Calculated properties

crystal & space group & system & measured & functional & remark & result \\
\hline
CsCl-type CdAg & - & - & volume 18.46 Å³/atom (diffraction) & PET-MAD-S 1.6 (machine-learned potential) & - & mean atomic volume 18.8 Å^3/atom \\
F1 Tl1 & Pm-3m & - & F1 Tl1 (Pma2): volume 20.52 Å³/atom (diffraction) & vdW-DF-cx & - & mean atomic volume 18.5 Å^3/atom \\
HfZr2N3 & P2/m & +0.75% biaxial strain in the (001) plane & - & r2SCAN & - & D(E) averaged from about 0.4 eV below to about 0.4 eV above E$_{F}$ 0.312 states/eV per atom; strain energy per atom 1.979 meV/atom; half-trace of the in-plane stress tensor (compression negative) 3.428 GPa \\
BaCaSn2O6 & P4/mmm & - & - & PBE & - & B$_{0}$ 140 GPa \\
Hf1 O6 Pb2 Ti1 & P4mm & - & - & PBEsol & - & hole effective mass (harmonic mean over directions) 0.519 m_0; energy relative to the Pmm2 phase -7.76 meV/atom \\
Cd1 Li2 Pb2 Sn1 & R3m & - & - & MACE-MPA-0 (machine-learned potential) & - & mean atomic volume 25.1 Å^3/atom \\
Bi1 O6 Pb2 Ta1 & P4/mmm & - & - & PBE+U & - & density of states at the Fermi energy 0.175 states/eV per atom \\
C1 Si1 & Amm2 & +3% (001) biaxial strain & - & PET-OMAD-S (machine-learned potential) & - & wavenumber of the lowest-lying optical phonon at the Brillouin zone centre (negative if imaginary) 182.5 cm^-1 \\
C2 Cs2 Pd1 & P-3m1 & - & - & PBEsol+SOC & - & m$_{e}$* 0.44 m_0 \\
Ga2O3 & Pna21 & on the lattice of Al2O3 & unstrained Ga2O3 (β, C2/m): electron mass 0.28 m_e & r2SCAN & - & m$_{e}$* 0.31 m_0 \\
Lu1 O6 Sc1 Ti2 & P-3m1 & - & - & WC & doubtful: it includes the strain energy of another functional's geometry & formation energy from the elements -3.36 eV per atom \\
P-AuBr & - & - & - & vdW-DF-C09 & without LO-TO splitting & maximum zone-center phonon frequency (no LO-TO splitting) 246 cm^-1 \\
K3 Na1 O6 Te2 & P-3 & -3.6% (0001) biaxial strain & - & optB86b-vdW & - & theoretical energy band gap 3.51 eV \\
La3LiAu2O6 & C2/m & - & - & MACE-MPA-0 (machine-learned potential) & - & Hill shear modulus 26.57 GPa; modulus of elasticity (Hill average) 71.95 GPa; Poisson's ratio (Voigt–Reuss–Hill average) 0.354; longitudinal wave speed c$_{L}$ in a polycrystal 4.226 km/s; polycrystalline transverse sound velocity 2.009 km/s; Debye temperature Θ$_{D}$ from the average sound velocity 251.2 K \\
LuNiFeO4 & R3m & +1.2% biaxial strain in the (0001) plane & - & PBE & doubtful & net magnetization 0.71 μ_B/atom \\
Ba1 O6 Sr1 Ti2 & Fm-3m & - & - & PBEsol & - & wavenumber of the lowest-lying optical phonon at the Brillouin zone centre (negative if imaginary) -133.3 cm^-1 \\
Mo3 Nb1 S8 & Imm2 & +1% (001) biaxial strain & - & PBE+D3(BJ) & - & theoretical energy band gap 0.00 eV \\
NiF2 & P42/mnm & on the lattice of MnF2 & - & PBE & - & m$_{e}$* 2.27 m_0 \\
Se4 Sn1 Zr1 & - & 2D form, uniaxially strained in-plane by +2%, normal to a shortest lattice vector & - & PBEsol & - & WF 5.82 eV \\
Al1 As2 Co2 Cu2 Ga1 & Pm & ε$_{biax}$ = +2.4% in the (100) plane, all other strains zero & - & PBE & - & average nearest-neighbor distance ⟨d$_{NN}$⟩ 2.383 angstrom; minimum distance from Ga to its nearest neighbors 2.412 angstrom; first-shell Ga bond distance (max.) 2.960 angstrom \\
Al1 In5 P1 Sb5 & Cm & uniaxially strained by -1% along [100] & - & PBE & - & strain energy per atom 0.447 meV/atom; uniaxial normal stress (compression negative) -0.413 GPa \\
Ga3AlAs3Sb & Cm & +1.6% uniaxial strain along [001] & - & GFN1-xTB (tight binding) & - & strain energy per atom 1.419 meV/atom; uniaxial normal stress (compression negative) 1.170 GPa \\
Ge1 O8 Ti2 Zr1 & P3 & external pressure of 8 GPa & - & r2SCAN & - & theoretical minimum direct band gap 5.051 eV \\
β-Li$_{2}$SO$_{4}$ & - & uniaxially strained by -1.5% along [010] & - & r2SCAN & - & strain energy per atom 0.486 meV/atom; uniaxial normal stress (compression negative) -0.856 GPa \\
MnNiSSe & Pmc21 & - & - & LDA & - & formation energy from the elements -0.39 eV per atom \\
Ge3Si3N8 & C2 & +2.4% uniaxial strain along [001] & - & LDA & - & strain energy per atom 3.699 meV/atom; uniaxial normal stress (compression negative) 4.883 GPa \\
Al1 Co2 Ti1 & P4/mmm & - & - & PBE & without LO-TO splitting & maximum zone-center phonon frequency (no LO-TO splitting) 385 cm^-1 \\
As2 Se3 & - & 2D form, uniaxially strained in-plane by +2.4%, normal to a shortest lattice vector & - & r2SCAN & - & CBM depth below vacuum 4.53 eV \\
As2 Co1 Eu1 Mn1 & I-4m2 & uniaxially strained by +1.2% along [110] & - & PBEsol & doubtful & D(E) averaged from about 0.2 eV below to about 0.2 eV above E$_{F}$ 0.862 states/eV per atom; spin polarisation near the Fermi level 37.88 % \\
TaHfC & P3m1 & - & - & PBE & - & D(E) averaged from about 0.2 eV below to about 0.2 eV above E$_{F}$ 0.948 states/eV per atom; Fermi velocity averaged over the Fermi surface 2.953 10⁵ m/s \\
Cl6 Mn1 Pb1 & Pmma & - & - & HSE06 & - & net magnetization 0.50 μ_B/atom \\
Si4 Ti3 Zr1 & Pmm2 & - & - & PBE & - & D(E) averaged from about 0.2 eV below to about 0.2 eV above E$_{F}$ 0.490 states/eV per atom \\